DFT results

[LDA] YRhAu2 (I-4m2), (100) surface, 6.2 Å film: density of states within about 0.2 eV of the Fermi level = 0.619 states/eV per atom
[PBEsol+DMFT] ε-indium sulfide, Pd substitutional on In (Pd_In), 1 in 12: largest lasting moment of a d shell in the paramagnet = 0.251 μB, largest instantaneous moment of a d shell = 0.940 μB
[EV93] tin selenide (SnSe) (P21/m), 2D form, 4 layers (remark: doubtful: the cells may differ in a second way, such as a distortion that only some of them made, so their differences needn't come from the stated change): ionization potential = 3.75 eV [observed: SnSe (orthorhombic (GeS-type, Pnma)): ionisation energy 4.92 eV ((100) face, XPS secondary cut-off)]
[PBEsol] RuCu2Al6 (P-3m1): bulk modulus = 108 GPa